At the HSE06 level, Rb2Te3 in Cmc2_1 shows a calculated smallest direct band-gap energy Eg,dir of 1.18 eV and a calculated SOC-corrected band gap of 1.00 eV.

At the HSE06 level, GdLuScH3O3 in Imm2 shows a calculated smallest direct band-gap energy Eg,dir of 4.55 eV and a calculated SOC-corrected band gap of 4.26 eV.

At the HSE06 level, GaCl2 in Pnna shows a calculated smallest direct band-gap energy Eg,dir of 4.55 eV and a calculated SOC-corrected band gap of 4.55 eV.

At the HSE06 level, BaCu2O4 in I41/a shows a calculated smallest direct band-gap energy Eg,dir of 2.28 eV, a calculated SOC-corrected band gap of 2.25 eV, a crystallographic density Dx of 5.90 g cm⁻³ and a formation energy with respect to competing phases of 91 meV/atom.

According to HSE06, NdAgCl4 in P4/nbm (remark: 4f levels left out) has a calculated smallest direct band-gap energy Eg,dir of 4.78 eV.

According to HSE06, uzonite (As4S5) has a calculated smallest direct band-gap energy Eg,dir of 2.79 eV.

At the HSE06 level, MnGeO4 in Pnma shows a calculated smallest direct band-gap energy Eg,dir of 3.38 eV and a calculated SOC-corrected band gap of 3.34 eV.

In the lab, CuBS2 (I-42d) shows a band gap of 3.61 eV (powder, UV-Vis diffuse reflectance). According to B3LYP, CuBS2 in I-42d has a calculated smallest direct band-gap energy Eg,dir of 3.40 eV, a crystallographic density Dx of 3.89 g cm⁻³ and a formation energy with respect to competing phases of 63 meV/atom.

At the r²SCAN+D4 level, Sc4Se3SCl4 in P2/c shows a calculated smallest direct band-gap energy Eg,dir of 1.88 eV.

According to HSE06, CaMgHf2O6 in P4_2/nmc has a calculated smallest direct band-gap energy Eg,dir of 6.12 eV.

According to r2SCAN, BiIr2O6 in P-31m has a calculated smallest direct band-gap energy Eg,dir of 0.34 eV.

According to HSE06, Ac2O2Te in I4/mmm has a calculated smallest direct band-gap energy Eg,dir of 3.08 eV and a calculated SOC-corrected band gap of 2.64 eV.